1. rhombohedral InGaZnO$_{4}$ (R3m, rhombohedral): DFT (PBE) a-axis lattice constant 3.361 Å, c-axis length 26.15 Å, crystallographic density D$_{x}$ 6.114 g/cm³, mean nearest-neighbour distance 2.012 Å, average distance d$_{avg}$ from Ga to the 5 nearest atoms 1.961 Å [expt.: InGaZnO4 (amorphous): density = 5.9 g/cm³ (film, X-ray reflectivity)]
2. orthorhombic TiTaAl$_{6}$ (Cmmm, orthorhombic), Mg-on-Ti substitution, 1 in 4: DFT (PBEsol) a-axis lattice constant 5.452 Å, unit-cell edge length b 8.511 Å, c-axis length 5.444 Å, average bond length at the dopant site (12 nearest neighbors) 2.880 Å, lattice volume change on a per-atom basis 1.239 %
3. orthorhombic Pb$_{4}$SSe$_{3}$ (Pmmm, orthorhombic): DFT (PBEsol) a-axis lattice constant 4.274 Å, unit-cell edge length b 6.074 Å, c-axis length 8.553 Å
4. NbWS2Se2 (P-6m2), Mo substituting for W, 1 in 4: PBE+D3(BJ) a-axis lattice constant 3.275 Å, c-axis length 12.39 Å, average bond length at the dopant site (6 nearest neighbors) 2.436 Å, lattice volume change on a per-atom basis -0.059 %
5. orthorhombic WVO$_{4}$ (Cmmm, orthorhombic): DFT (PBE) a-axis lattice constant 6.641 Å, unit-cell edge length b 6.848 Å, c-axis length 2.857 Å, crystallographic density D$_{x}$ 7.638 g/cm³, mean nearest-neighbour distance 1.965 Å, minimum distance between any two atoms 1.943 Å
6. orthorhombic Na$_{4}$Fe$_{3}$ZnAs$_{4}$ (Pmm2, orthorhombic), Pb-on-As substitution (next to 3 Fe and 1 Zn), 12.5% Pb: DFT (PBE) a-axis lattice constant 3.984 Å, unit-cell edge length b 8.062 Å, c-axis length 7.380 Å, average bond length at the dopant site (4 nearest neighbors) 2.761 Å, lattice volume change on a per-atom basis 3.941 %
7. chalcopyrite CuInSe$_{2}$ (I$\bar{4}$2d, tetragonal), Zn-on-In substitution, 1 in 8: DFT (r2SCAN) a-axis lattice constant 5.758 Å, c-axis length 11.66 Å, average bond length at the dopant site (4 nearest neighbors) 2.474 Å, lattice volume change on a per-atom basis -1.750 %
8. tetragonal Zn$_{3}$P$_{2}$S$_{8}$ (P$\bar{4}$n2, tetragonal), Al-on-Zn substitution (site 2 of 2), 1 in 6: DFT (PBEsol) a-axis lattice constant 7.681 Å, c-axis length 9.116 Å, average bond length at the dopant site (4 nearest neighbors) 2.276 Å, lattice volume change on a per-atom basis -0.428 %
9. Ti4C3 (R-3m), N substituting for C (6-fold site), 1 in 12: DFT (PBE) a-axis lattice constant 3.536 Å, c-axis length 24.50 Å, average bond length at the dopant site (6 nearest neighbors) 2.203 Å, lattice volume change on a per-atom basis -0.591 %
10. ZnCd3S4 (P-43m): DFT (PBE) a-axis lattice constant 5.808 Å
11. tetragonal WO$_{3}$ (P4/ncc, tetragonal): DFT (r2SCAN) a-axis lattice constant 5.244 Å [expt.: a = 5.288, c = 7.863 Å (diffraction)]
12. orthorhombic W$_{3}$MoO$_{12}$ (Pmm2, orthorhombic), Ta-on-W substitution (site 1 of 2), 1 in 6: DFT (PBE) a-axis lattice constant 5.376 Å, unit-cell edge length b 10.74 Å, c-axis length 4.020 Å, average bond length at the dopant site (5 nearest neighbors) 1.946 Å, lattice volume change on a per-atom basis 0.858 %
13. TiNiGe2 (Pmn21): DFT (r2SCAN) a-axis lattice constant 3.860 Å, unit-cell edge length b 5.918 Å, c-axis length 5.159 Å, crystallographic density D$_{x}$ 7.098 g/cm³, mean nearest-neighbour distance 2.439 Å, minimum distance between any two atoms 2.396 Å
14. monoclinic TaSbO$_{5}$ (C2/m, monoclinic): DFT (PBE) a-axis lattice constant 7.825 Å, unit-cell edge length b 7.718 Å, c-axis length 6.830 Å
15. monoclinic Ti$_{3}$Cr$_{3}$S (Cm, monoclinic): DFT-LDA a-axis lattice constant 4.842 Å, unit-cell edge length b 7.631 Å, c-axis length 4.991 Å, crystallographic density D$_{x}$ 5.980 g/cm³, mean nearest-neighbour distance 2.275 Å, interaxial angle β in the conventional cell 92.86 deg
16. orthorhombic Ba$_{3}$AlAs$_{3}$ (Cmce, orthorhombic): DFT (PBEsol) a-axis lattice constant 19.72 Å, unit-cell edge length b 6.815 Å, c-axis length 13.21 Å [expt.: a = 19.854, b = 6.864, c = 13.285 Å (200 K, diffraction, on the paper's own axes)]
17. rutile-type ZrO$_{2}$: DFT (PBEsol) a-axis lattice constant 4.854 Å, c-axis length 3.243 Å, crystallographic density D$_{x}$ 5.356 g/cm³, mean nearest-neighbour distance 2.098 Å, minimum distance between any two atoms 2.098 Å [expt.: ZrO2 (α, P21/c): density = 5.68 g/cm³]
18. monoclinic Sc$_{2}$InAlN$_{4}$ (C2/m, monoclinic): DFT (PBE) a-axis lattice constant 10.35 Å, unit-cell edge length b 3.180 Å, c-axis length 5.527 Å, crystallographic density D$_{x}$ 5.344 g/cm³, mean nearest-neighbour distance 2.176 Å, interaxial angle β in the conventional cell 100.6 deg
19. rhombohedral Hg$_{2}$STe (R3m, rhombohedral), Au-on-Hg substitution (next to 3 S and 1 Te), 1 in 14: DFT-LDA a-axis lattice constant 4.289 Å, c-axis length 21.49 Å, average bond length at the dopant site (4 nearest neighbors) 2.529 Å, lattice volume change on a per-atom basis -1.875 %
20. tetragonal In$_{2}$SbAs (P$\bar{4}$m2, tetragonal), Ge-on-As substitution, under +2% of biaxial strain in the (001) plane, 12.5% Ge: DFT (PBE) a-axis lattice constant 4.630 Å, c-axis length 6.277 Å, average bond length at the dopant site (4 nearest neighbors) 2.702 Å, lattice volume change on a per-atom basis 0.192 %
21. Rb2PdC2 (P-3m1): DFT (PBEsol) a-axis lattice constant 5.338 Å, c-axis length 5.235 Å, crystallographic density D$_{x}$ 3.874 g/cm³, mean nearest-neighbour distance 2.155 Å, average distance d$_{avg}$ from Pd to the 2 nearest atoms 1.981 Å [expt.: a = 5.357, c = 5.289 Å (298 K, neutron powder diffraction)]
22. ZnAg3 (P63/mmc), Cu substituting for Zn, 16.7% Cu: DFT (r2SCAN) a-axis lattice constant 5.705 Å, c-axis length 4.645 Å, average bond length at the dopant site (12 nearest neighbors) 2.834 Å, lattice volume change on a per-atom basis -0.734 %
23. tetragonal SrPd$_{2}$Ge$_{2}$ (I4/mmm, tetragonal), Pt-on-Pd substitution, 1 in 10: DFT (r2SCAN) a-axis lattice constant 4.395 Å, c-axis length 10.32 Å, average bond length at the dopant site (4 nearest neighbors) 2.510 Å, lattice volume change on a per-atom basis 0.104 %
24. monoclinic SnSi$_{4}$Ge$_{5}$ (Cm, monoclinic), B-on-Si substitution (site 4 of 4), 1 in 12: DFT (r2SCAN) a-axis lattice constant 13.15 Å, unit-cell edge length b 3.945 Å, c-axis length 9.703 Å, average bond length at the dopant site (4 nearest neighbors) 2.143 Å, lattice volume change on a per-atom basis -2.768 %
25. rhombohedral Mg$_{2}$CdZnO$_{4}$ (R3m, rhombohedral), Cu-on-Cd substitution, 1 in 4: DFT (PBE) a-axis lattice constant 3.089 Å, c-axis length 30.73 Å, average bond length at the dopant site (6 nearest neighbors) 2.251 Å, lattice volume change on a per-atom basis -1.434 %
26. trigonal TiSnSe$_{4}$ (P3m1, trigonal): PBE+D3(BJ) a-axis lattice constant 3.677 Å, c-axis length 12.05 Å
27. rhombohedral MnHfO$_{3}$ (R3c, rhombohedral), Sb-on-Mn substitution, 1 in 8: DFT (PBE) a-axis lattice constant 5.454 Å, c-axis length 14.37 Å, average bond length at the dopant site (6 nearest neighbors) 2.307 Å, lattice volume change on a per-atom basis 1.894 %
28. trigonal SiGe$_{15}$ (P3m1, trigonal), Bi-on-Ge substitution (site 2 of 15), 6.67% Bi: DFT (PBEsol) a-axis lattice constant 4.039 Å, c-axis length 27.14 Å, average bond length at the dopant site (4 nearest neighbors) 2.754 Å, lattice volume change on a per-atom basis 5.364 %
29. trigonal YScInN$_{3}$ (P3m1, trigonal): DFT (PBE) a-axis lattice constant 3.355 Å, c-axis length 8.042 Å
30. pyrochlore Y2Ge2O7 (Fd-3m), Al substituting for Ge, 1 in 8: DFT (PBE) a-axis lattice constant 10.02 Å, average bond length at the dopant site (6 nearest neighbors) 1.941 Å, lattice volume change on a per-atom basis -0.035 %
31. half-Heusler MgAuSn: DFT (PBE) a-axis lattice constant 6.509 Å, crystallographic density D$_{x}$ 8.189 g/cm³, mean nearest-neighbour distance 2.818 Å, average distance d$_{avg}$ from Au to the 8 nearest atoms 2.818 Å [expt.: a = 6.41 Å (diffraction)]
32. monoclinic La$_{2}$O$_{3}$ (C2/m, monoclinic), N-on-O substitution (12-fold site), under -4.5% of biaxial strain in the (11-20) plane, 1 in 15: DFT (PBEsol) a-axis lattice constant 6.459 Å, unit-cell edge length b 4.130 Å, c-axis length 5.764 Å, average bond length at the dopant site (12 nearest neighbors) 2.860 Å, lattice volume change on a per-atom basis 0.727 %